Simulation summary

At the r2SCAN meta-GGA level, the sodium lithium sulfide Na$_{5}$Li$_{3}$S$_{4}$ in Pm, No. 6 shows a highest zone-centre vibration of the computed cell of 439.6 cm⁻¹.
According to revTPSS, the indium palladium bismuth antimonide In$_{4}$Pd$_{4}$BiSb$_{3}$ in P$\bar{4}$3m, No. 215 has a density of states within about 0.4 eV of the Fermi level of 0.417 states/eV per atom.
According to DFT-LDA, intermetallic Y$_{4}$AgZn in P4/mmm, No. 123 has a density of states within about 0.2 eV of the Fermi level of 1.366 states/eV per atom.
At the r2SCAN meta-GGA level, Na2Ag2SeTe in P-6m2 shows a volume of 24.2 Å³ per atom.
According to GGA-PBEsol, the indium gallium aluminum phosphide InGa$_{2}$Al$_{3}$P$_{6}$ in P$\bar{4}$m2, No. 115 (at 0.5 GPa) has a lowest optical phonon at the zone centre (negative if imaginary) of 59.38 cm⁻¹, a mean lattice thermal conductivity at 300 K of 28.47 W/(m K), a lattice thermal conductivity across the c axis at 300 K of 33.48 W/(m K), a lattice thermal conductivity along the c axis at 300 K of 18.45 W/(m K) and a mean lattice thermal conductivity at 300 K with a single isotope of each element of 28.81 W/(m K).
According to r2SCAN meta-GGA, Ag2ZrF6 in P-31m has a computed band gap of 2.93 eV.
According to HSE06 hybrid DFT, the scandium arsenide Sc$_{3}$As$_{2}$ in R$\bar{3}$m, No. 166 has a formation energy of -1.18 eV per atom.
According to r2SCAN meta-GGA, calcium disulfide in I4/mcm, No. 140 (cell parameters taken from SrS$_{2}$) has a mean distance to the nearest neighbour of 2.454 Å and a mean distance from the Ca site to its 8 nearest neighbours of 3.097 Å.
According to r²SCAN+rVV10, the barium zirconium tantalum oxide Ba$_{2}$ZrTaO$_{6}$ in Fm$\bar{3}$m, No. 225 has a density of states within about 0.2 eV of the Fermi level of 0.196 states/eV per atom.
At the HSEsol level, ZrRuRhGa in F-43m (+1.12% shear strain between [110] and [001]) shows a density of states within about 0.2 eV of the Fermi level of 0.036 states/eV per atom, an energy relative to the unstrained cell of 0.719 meV/atom and a shear stress of 1.378 GPa.
According to GGA-PBEsol, WPdPt in Cmcm has a bulk modulus of 298 GPa.
According to vdW-DF, ScSeF in C2/m, No. 12 has a lowest optical phonon at the zone centre (negative if imaginary) of 87.30 cm⁻¹.
At the GGA-PBEsol level, Mn$_{2}$GeSe$_{4}$ in I$\bar{4}$2m, No. 121 shows a magnetic moment of 0.00 μB per atom.
At the GGA-PBEsol level, FeNi5Ga2 in I4/mmm shows a volume of 11.2 Å³ per atom.
At the HSE06 hybrid DFT level, the cesium silver telluride CsAgTe in P6$_{3}$/mmc, No. 194 shows a lattice constant a of 4.854 Å, a lattice constant c of 11.26 Å, a density of 5.324 g/cm³ and a mean distance to the nearest neighbour of 3.192 Å.
According to GGA-PBEsol, alpha-iron disilicide (uniaxial [001] strain of +1%) has a volume of 12.4 Å³ per atom. Measurements on unstrained FeSi2 (P4/mmm) find a volume of 12.88 Å³/atom (diffraction).
According to SevenNet-l3i5 (machine-learned potential), intermetallic RuNiCuAl$_{2}$ in I4mm, No. 107 has a bulk modulus of 174 GPa.
At the MACE-MPA-0 (machine-learned potential) level, the zirconium tungsten nitride Zr$_{2}$WN$_{3}$ in Immm, No. 71 shows a shear modulus (Hill average) of 56.24 GPa, a Young's modulus (Hill average) of 157.9 GPa, a Poisson's ratio (Hill average) of 0.404, a longitudinal speed of sound in a polycrystal of 5.958 km/s, a transverse speed of sound in a polycrystal of 2.394 km/s and an elastic Debye temperature of 357.5 K.
According to r2SCAN meta-GGA, CdZn5S5Se in P3m1 has a lattice constant a of 3.890 Å, a lattice constant c of 19.23 Å, a density of 4.472 g/cm³ and a mean distance to the nearest neighbour of 2.356 Å.
According to r²SCAN+SOC, intermetallic SrMgCu$_{2}$Ga$_{2}$ in P$\bar{3}$m1, No. 164 has a density of states within about 0.2 eV of the Fermi level of 0.348 states/eV per atom.
At the r2SCAN meta-GGA level, Ge$_{5}$C in P2$_{1}$, No. 4 shows a density of states within about 0.4 eV of the Fermi level of 0.267 states/eV per atom.
At the r²SCAN+SOC level, Hf5ZrAuSn in Pmm2 (remark: doubtful: it includes the strain energy of another functional's geometry) shows a formation energy of -0.32 eV per atom.
According to PBE0, Al$_{2}$AgAsSe$_{2}$ in I$\bar{4}$m2, No. 119 has a volume of 24.1 Å³ per atom.
According to r²SCAN+rVV10, Al$_{2}$BeTe$_{2}$Se$_{2}$ in P1, No. 1 has a hole mass (harmonic mean over directions) of 0.416 m_e and an energy of mixing from BeAl2Te4 and BeAl2Se4 in the I-4 structure of 18.89 meV/atom.